{"formula": "beta-PdCu", "case": "pressurized to 12 GPa", "xc": "WC", "mean Fermi velocity [10⁵ m/s]": 3.797, "Drude plasma energy (mean over directions) [eV]": 6.270, "resistivity times mean free path, ρλ (mean over directions) [10⁻¹⁶ Ω m²]": 7.958}
{"formula": "rutile zinc(II) fluoride", "sg": "P42/mnm, #136", "case": "pressurized to 2.5 GPa", "xc": "PET-OMAD-S+D3(BJ) (machine-learned potential)", "remark": "without LO-TO splitting", "highest zone-center phonon [cm-1]": 532, "lab value": "ZnF2 (rutile, P42/mnm) at ambient pressure: highest zone-centre phonon 522 cm⁻¹ (single crystal, B2g, Raman)"}
{"formula": "monoclinic SnGe3 (tin germanide)", "sg": "C2/m, #12", "xc": "PBEsol", "remark": "doubtful", "density of states within about 0.2 eV of the Fermi level [states/eV per atom]": 0.058}
{"formula": "monoclinic AlBP2", "sg": "C2/m, #12", "case": "pressurized to 8 GPa", "xc": "rev-vdW-DF2", "lattice constant a [Å]": 10.61, "lattice constant b [Å]": 3.196, "lattice constant c [Å]": 7.069, "density [g/cm³]": 3.035, "mean distance to the nearest neighbour [Å]": 1.966, "shortest distance from B to its first shell of neighbours [Å]": 1.900}
{"formula": "WO3", "sg": "P4/nmm", "xc": "PET-OMAD-S (machine-learned potential)", "remark": "without LO-TO splitting", "highest zone-center phonon [cm-1]": 1024}
{"formula": "orthorhombic Zn5Hg2SeTe6", "sg": "Imm2, #44", "xc": "PET-MAD-S 1.6+D3(BJ) (machine-learned potential)", "volume [Å³/atom]": 29}
{"formula": "tetragonal Ba2TaSnO6 (barium tantalum tin oxide)", "sg": "P4/mmm, #123", "xc": "SevenNet-l3i5 (machine-learned potential)", "lowest optical phonon at the zone centre (negative if imaginary) [cm⁻¹]": -76.47}
{"formula": "L10 FeNi", "sg": "P4/mmm", "case": "+1% biaxial strain in the (001) plane", "xc": "RPBE", "calculated band gap [eV]": 0.0}
{"formula": "NaLiB2O4", "sg": "I-4", "xc": "PBE", "electron effective mass [m_e]": 0.65}
{"formula": "tetragonal Rb3NbO8 (rubidium niobium oxide)", "sg": "I-42m, #121", "case": "(100) in-plane biaxial strain of -0.5%", "xc": "MACE-MPA-0 (machine-learned potential)", "energy relative to the unstrained cell [meV/atom]": 0.193, "mean in-plane stress, positive in tension [GPa]": -0.361}
{"formula": "tetragonal V3PdZn8 intermetallic", "sg": "P4/mmm, #123", "xc": "r²SCAN", "remark": "not the ground state", "density of states within about 0.4 eV of the Fermi level [states/eV per atom]": 0.459, "spin polarisation near the Fermi level [%]": -41.14, "largest spin moment on one atom [μB]": 1.960}
{"formula": "tetragonal magnesium metagermanate", "sg": "P4mm, #99", "xc": "GW (G0W0@PBEsol)", "calculated band gap [eV]": 3.3, "lab value": "MgGeO3 (Pbca): optical gap 5.68 eV (polycrystal, 295 K, diffuse reflectance)"}
{"formula": "monoclinic W4Se7Te", "sg": "Cm, #8", "case": "(100) in-plane biaxial strain of -1.2%", "xc": "PBE+D3(BJ)", "volume [Å³/atom]": 20}
{"formula": "orthorhombic SrCaRu2O6 (strontium calcium ruthenium oxide)", "sg": "Imm2, #44", "xc": "HSEsol", "magnetic moment [μB/atom]": 0.4}
{"formula": "Hg5STe4", "sg": "R3m", "xc": "PET-MAD-S 1.6 (machine-learned potential)", "formation energy [eV/atom]": -0.2}
{"formula": "gamma-TaNO", "case": "(001) in-plane biaxial strain of -1.6%", "xc": "r²SCAN", "volume [Å³/atom]": 13, "lab value": "unstrained TaNO (C2/m): volume 13.51 Å³/atom (diffraction)"}
{"formula": "monoclinic PdPtGeSi", "sg": "Pm, #6", "case": "(001) in-plane biaxial strain of -2%", "xc": "PBEsol", "longest distance from Pt to its first shell of neighbours [Å]": 2.940, "strain normal to the (001) plane [%]": 2.194}
{"formula": "Pb2HfTiO6", "sg": "P21/c", "xc": "SevenNet-0+D3(BJ) (machine-learned potential)", "formation energy [eV/atom]": -2.5}
{"formula": "CaHgSn2", "sg": "P4/mmm", "xc": "PBEsol", "density of states within about 0.2 eV of the Fermi level [states/eV per atom]": 0.519}
{"formula": "cubic dimagnesium silicide", "xc": "PBEsol", "longitudinal speed of sound in a polycrystal [km/s]": 7.642, "transverse speed of sound in a polycrystal [km/s]": 4.784, "elastic Debye temperature [K]": 568.2, "lab value": "Debye temperature 450 K"}
{"formula": "tetragonal zinc monoselenide", "sg": "P4/nmm, #129", "case": "(001) in-plane biaxial strain of +3%", "xc": "PBEsol+D3(BJ)-ATM", "remark": "without LO-TO splitting", "highest zone-center phonon [cm-1]": 229, "lab value": "unstrained ZnSe (zinc blende, F-43m): highest zone-centre phonon 205 cm⁻¹ (powder, 300 K, Raman scattering)"}
{"formula": "MoW3O8 (molybdenum tungsten oxide)", "case": "isolated sheet", "xc": "PBEsol", "hole mass (harmonic mean over directions) [m_e]": 0.735}
{"formula": "monoclinic Co3Ni2 intermetallic", "sg": "C2/m, #12", "xc": "r²SCAN+rVV10", "magnetic moment [μB/atom]": 1.4, "lab value": "Co0.6Ni0.4 (alloy, Fm-3m): saturation moment per atom 1.33 μB"}
{"formula": "rhombohedral Nb5CN4", "sg": "R-3m, #166", "xc": "PET-MAD-S 1.6 (machine-learned potential)", "volume [Å³/atom]": 11}